Calculated properties

Calculations on AuAg [Pm$\bar{3}$m] with PET-MAD-S 1.6 (machine-learned potential) yield an energy difference ΔE with respect to the P21/m phase of 33.42 meV/atom. Calculations on ilmenite-type MgGeO$_3$ [R$\bar{3}$] with hybrid DFT (HSE06) yield an electron effective mass m* of 0.35 m_e. Experiment gives unstrained CuCNS (β, 2H, P63mc) a = 3.856, c = 10.97 Å (single crystal, X-ray diffraction). Experiment gives unstrained CuCNS (phase not stated) a density of 2843 kg/m³ (298 K). With DFT (PBEsol), we obtain for CuCNS [P6$_3$mc] (uniaxial strain ∥ [1$\bar{1}$00]: -0.8%) a cell length a of 3.744 Å, a c lattice constant of 10.87 Å, a crystal density of 3.043 g/cc, a ⟨d$_{NN}$⟩ of 1.468 Å, a shortest N–neighbor distance in the first coordination shell of 1.175 Å and a longest N bond length in the first coordination shell of 1.175 Å. Calculations on Mg$_5$BeS$_3$Se$_3$ [P3m1] with DFT (r2SCAN) yield a crystal density of 2.801 g/cc, a ⟨d$_{NN}$⟩ of 2.400 Å, a cell length a of 4.017 Å, a c lattice constant of 19.66 Å and an average distance from the Mg site to its 4 nearest neighbors of 2.486 Å. With DFT (PBEsol), we obtain for CdBeTiSe$_4$ [I$\bar{4}$] an onset of the high-absorption region (α ≥ 10/μm) of 1.861 eV, a reflectance (589 nm) of 37.81 %, a refractive index at a wavelength of 589 nm of 3.831, a k at 589 nm of 1.141, a refractive index at a wavelength of 193 nm of 2.094 and a k at 193 nm of 1.789. In experiments on WSeS (P3m1), the optical gap is 1.9 eV (film, 1 layer, 0 K, photoluminescence). With HSE06+D3, we obtain for WSeS [C2/m] a calculated band gap of 1.48 eV. Calculations on Ag$_4$CuAl$_3$ [P2/m] with HSE03 yield a mean density of states in a window of roughly ±0.2 eV centred on E$_F$ of 0.229 states/eV per atom. With hybrid DFT (HSE06), we obtain for PuPb [Cmmm] a mean density of states in a window of roughly ±0.4 eV centred on E$_F$ of 0.714 states/eV per atom, a spin polarization around the Fermi energy of 48.63 % and a largest local spin magnetic moment μ$_{spin}$ of 5.287 μB. Calculations on V$_3$W$_2$C$_2$N$_3$ [R3m] with DFT (PBEsol) yield a volume of 9.3 A^3/atom. Calculations on MnAl$_2$ [P4/mmm] with hybrid DFT (HSE06) yield a calculated band gap of 0.00 eV. With DFT (PBEsol), we obtain for CaNb$_2$S$_6$ [C2/m] a v$_t$ (polycrystal) of 2.232 km/s and a Debye temperature from elastic wave velocities of 259.6 K. With MS0, we obtain for Ga$_2$Al$_3$N$_3$P$_2$ [R3m] a volume of 14.2 A^3/atom.